HfNbO₈Zr₂ in No. 25, uniaxial [100] strain of +1.5% by PBE (remark: doubtful) -> density of states within about 0.4 eV of the Fermi level 0.257 states/eV per atom
Ni₃PtSi₈ in No. 123 by PW91 -> density of states within about 0.4 eV of the Fermi level 0.299 states/eV per atom
AgMn₃N in No. 115, (001) plane strained biaxially by -0.5% by PBE -> density of states within about 0.4 eV of the Fermi level 0.798 states/eV per atom, largest spin moment on one atom 3.165 μB, energy relative to the unstrained cell 0.578 meV/atom, mean in-plane stress, positive in tension -1.151 GPa; vs measured: unstrained AgMn3N (Pm-3m): ordered moment 3.1 μB (powder, for Mn, 4.2 K, neutron diffraction)
Ba₃Mg₂Sb₁₀Ta₃ in No. 38, lattice parameters set to Ba₃Mg₂Zr₃Sb₁₀ values by MS2 -> density of states within about 0.4 eV of the Fermi level 0.678 states/eV per atom
Nb₂SSe₃ in No. 187, (0001) plane strained biaxially by +0.5% by r2SCAN (remark: doubtful) -> density of states within about 0.4 eV of the Fermi level 0.693 states/eV per atom
IrNiRu₂Si₈ in No. 160, at a pressure of 5 GPa by PBE -> density of states within about 0.4 eV of the Fermi level 0.377 states/eV per atom
B2 MnPd in Pm-3m, +1.5% biaxial strain in the (001) plane, other dimensions held by PBEsol -> density of states within about 0.4 eV of the Fermi level 0.645 states/eV per atom, energy relative to the unstrained cell 4.355 meV/atom, mean in-plane stress, positive in tension 3.519 GPa
TiVO4 in P21/c, -1.5% biaxial strain in the (001) plane, other dimensions held by r2SCAN -> density of states within about 0.4 eV of the Fermi level 0.222 states/eV per atom, spin polarisation near the Fermi level 99.73 %, largest spin moment on one atom 0.990 μB, energy relative to the unstrained cell 8.892 meV/atom, mean in-plane stress, positive in tension -9.057 GPa